Formula; Symmetry; Case; Method; Remark; Result; lab value
Cu2ZnZr; #225; -; PBEsol; -; "electronic density of states near the Fermi level (within about 0.2 eV) 0.337 states/eV per atom; mean magnitude of the group velocity on the Fermi surface 5.554 10⁵ m/s; Hill-averaged shear modulus GH 46.22 GPa; Hill Young's modulus EH 124.8 GPa; c11 175.9 GPa; c12 119.8 GPa"; -
alpha-Ta; -; +0.5% (001) biaxial strain; PBE; -; "electronic density of states near the Fermi level (within about 0.2 eV) 1.309 states/eV per atom; mean magnitude of the group velocity on the Fermi surface 6.103 10⁵ m/s; intraband plasma frequency ωp (isotropic average) 9.032 eV; intraband plasma energy for polarisation parallel to the basal plane 8.992 eV; Drude plasma energy ħω_p along the c axis 9.111 eV; directionally averaged resistivity–mean free path product 4.164 10⁻¹⁶ Ω m²"; unstrained Ta (Im-3m): plasma energy 7.2 eV (295 K, Drude fit), plasma energy 6.2 eV
AgCNi3; Pm-3m; on the lattice of MgCNi3; LDA; -; "electronic density of states near the Fermi level (within about 0.2 eV) 0.988 states/eV per atom; maximum site-projected spin moment 0.000 μ_B"; -
NaCl-type SbSc; -; -; r²SCAN; -; "electronic density of states near the Fermi level (within about 0.2 eV) 0.146 states/eV per atom; Hill-averaged shear modulus GH 40.97 GPa; Hill Young's modulus EH 103.0 GPa; c11 160.4 GPa; c12 25.72 GPa; c44 29.03 GPa"; -
L12-ordered Au3Cu; -; using the LiAu3 cell parameters; PBEsol; doubtful; electronic density of states near the Fermi level (within about 0.2 eV) 0.323 states/eV per atom; -
LaAl2As2; P-3m1; -; r²SCAN; -; "electronic density of states near the Fermi level (within about 0.2 eV) 0.578 states/eV per atom; intraband plasma frequency ωp (isotropic average) 4.964 eV; intraband plasma energy for polarisation parallel to the basal plane 5.295 eV; Drude plasma energy ħω_p along the c axis 4.224 eV; directionally averaged resistivity–mean free path product 12.47 10⁻¹⁶ Ω m²; basal-plane ρλ 10.89 10⁻¹⁶ Ω m²"; -
Tl; #194; -; PBEsol; -; "electronic density of states near the Fermi level (within about 0.2 eV) 0.423 states/eV per atom; mean magnitude of the group velocity on the Fermi surface 11.37 10⁵ m/s; Hill-averaged shear modulus GH 6.39 GPa; Hill Young's modulus EH 18.09 GPa; c11 39.05 GPa; c12 33.62 GPa"; shear modulus 2.8 GPa (hexagonal), Young's modulus 7.9 GPa, C11 40.8 GPa (single crystal, 300 K), C12 36.6 GPa (α-Tl, hcp)
Cr3Si-type Nb3Sb; -; under an applied pressure of 6 GPa; LDA; doubtful; electronic density of states near the Fermi level (within about 0.2 eV) 0.457 states/eV per atom; -